PET-OMat-S (machine-learned potential) gives a neutral Mn vacancy in MnSe in R-3m (28-atom cell, Se-rich) a formation enthalpy of -1.2 eV.
PBEsol gives LuYOsAg in F-43m a density of states N(E) averaged over approximately E_F ± 0.2 eV of 0.510 states/eV per atom, an avg. Fermi velocity v_F of 6.071 10⁵ m/s, a Hill shear modulus of 45.55 GPa, a Young's modulus E in the Hill approximation of 121.0 GPa, a stiffness matrix element C11 of 164.2 GPa and a stiffness matrix element C12 of 93.29 GPa.
LDA gives substitutional Si on the Ga site (site 1 of 5) in InGa5N6 in P3m1 (1 in every 15 substituted) (remark: doubtful: it includes the strain energy of another functional's geometry) a substitution energy of -0.3 eV.
PBEsol gives ordered Si0.25Ge0.75O2 in C2 (remark: doubtful: it includes the strain energy of another functional's geometry) a ΔE_f of -1.8 eV/atom.
revTPSS predicts that an isolated sheet of ordered W0.5Mo0.5Te2 in Pmma (1 monolayer) has an ionization potential (IP) of 4.8 eV.
LDA gives PtPdSi2 in Pmc21 (remark: doubtful: it includes the strain energy of another functional's geometry) a ΔE_f of -0.7 eV/atom.
HSE06@PBE predicts that the (10-10) surface of 2H-silicon carbide (10.7 Å layer with hydrogen surface passivation) has a computed E_g (direct) of 4.036 eV. Experiment gives bulk SiC (3C, F-43m) a smallest direct gap of 6.0 eV (298 K).
PBE gives rutile-type tungsten dioxide a volume of 11 Å³ per atom. As measured, WO2 (P21/c) has a volume of 11.09 Å³/atom (diffraction).
WC gives ordered Sn0.2Si0.8C in I-4 a computed largest energy gap near the Fermi level of 1.532 eV and a computed highest occupied to lowest unoccupied eigenvalue gap of 1.532 eV.
PBEsol predicts that a neutral Se-on-Sb antisite (6-fold site) in a sheet of Sb2Se3 (30-atom cell) has a thickness t measured between outermost atomic centres of 5.976 Å, an average displacement of first-nearest-neighbor atoms away from the defect site of -0.170 Å and a largest displacement of a host atom of 0.218 Å.
r²SCAN gives the (001) surface of SC16 aluminum arsenide (d_slab = 10.4 Å) a conduction band minimum below the vacuum level of 4.1 eV. In the lab, AlAs (F-43m) shows an electron affinity of 3.5 eV (300 K).
HSE06@PBE predicts that ordered Na0.5Li0.5Cl in P4/mmm has a computed largest energy gap near the Fermi level of 6.939 eV and a computed highest occupied to lowest unoccupied eigenvalue gap of 6.939 eV.
PW91 predicts that a neutral In-on-Ga antisite (6-fold site) in InGa2AlO6 in Cm (vs. pure elements, 30 atoms/cell) (remark: doubtful: it includes the strain energy of another functional's geometry) has a formation enthalpy of 0.7 eV.
r²SCAN predicts that the (101) surface of Cu2TlTe2 in I4/mmm (3.9 Å film) has a work function Φ of 5.1 eV.
PBEsol predicts that substitutional As on the S site in Zn3SSe2 in P3m1 (1 in every 4 substituted) (remark: doubtful) has a M_tot per cell of 0.261 μ_B and a highest spin moment of any atom of 0.044 μ_B.
r²SCAN gives Mo2ZrTi2N5 in C2/m a mean Mo–neighbor distance (6 nearest neighbors) of 2.194 Å.
PBEsol gives the (110) surface of Mn3Si in Fm-3m (7.9 Å film) (remark: doubtful: the run may have ended in a false, metastable or unconverged electronic or spin state) a net magnetic moment μ of 0.9 Bohr magnetons per atom.
r²SCAN predicts that Sb substituting for Se (next to 3 W) in WTaSe2Te2 in P3m1 (1 in 8) (remark: doubtful) has a density of states N(E) averaged over approximately E_F ± 0.4 eV of 0.464 states/eV per atom.
PET-OMat-S (machine-learned potential) predicts that Ta3Ge2Si4 in C222 has a lowest zone-center optical phonon frequency (negative if imaginary) of 97.55 1/cm.
r²SCAN gives substitutional Nb on the Zr site in HfZr2AlC4 in Pmmm (25% Nb doping) a unit-cell parameter a of 3.240 Å, a lattice constant b of 4.587 Å, a c lattice constant of 6.443 Å, an average distance from the impurity site to the 6 nearest atoms of 2.239 Å and a relative change in mean atomic volume of -2.558 %.
PBE gives the (100) surface of Ga2PAs in Pmn21 (3.9 Å film) an ionization potential (IP) of 5.4 eV.
MACE-MPA-0 (machine-learned potential) predicts that the (11-20) surface of Pb3Sn2SSe4 in R3m (d_slab = 4.2 Å) has a surface formation energy of 0.1 J m-2.
r²SCAN predicts that AuCuSn2 in P3m1 has a density of states N(E) averaged over approximately E_F ± 0.4 eV of 0.315 states/eV per atom.
HSEsol predicts that the (110) surface of lanthanum tantalate (LaTaO4) in C2/m (d_slab = 7.7 Å) has a computed E_g (direct) of 5.747 eV.
PBEsol predicts that the (110) surface of YAl2N3 in Cmc21 (d_slab = 10.0 Å) has a mean nearest-neighbour (NN) spacing of 1.926 Å, a z_max − z_min of the slab's atomic positions of 8.456 Å and a separation of the closest pair of atoms of 1.817 Å.
PBEsol predicts that a sheet of Ga2SeTe has a largest normal-mode wavenumber at the simulation cell's Brillouin-zone center of 296.9 1/cm.
PET-MAD-S 1.6 (machine-learned potential) predicts that a neutral missing C atom (next to 3 Nb and 3 Zr) in ZrNb3C2N2 in P3m1 (vs. pure elements, 32 atoms/cell) has a formation enthalpy of 1.4 eV.
MACE-MPA-0 (machine-learned potential) predicts that Li substituting for Zn (site 1 of 5) in MgZn5O6 in Cm (1 in 15) has a substitution energy of -0.5 eV.
PBEsol predicts that CsRbTl2Cl6 in F-43m has a CBM effective mass of 0.25 mₑ.
LDA predicts that an isolated sheet of Sb2SeTe2 in R3m (number of layers: 2) has a cleaving energy of 0.4 J m-2.
PBEsol predicts that the (110) surface of B2 iron monoaluminide (d_slab = 6.0 Å) has a mean nearest-neighbour (NN) spacing of 2.451 Å, a z_max − z_min of the slab's atomic positions of 4.268 Å and a separation of the closest pair of atoms of 2.434 Å.
r²SCAN predicts that an isolated sheet of ordered As2Se1.5S1.5 (remark: doubtful) has a conduction band minimum below the vacuum level of 3.8 eV.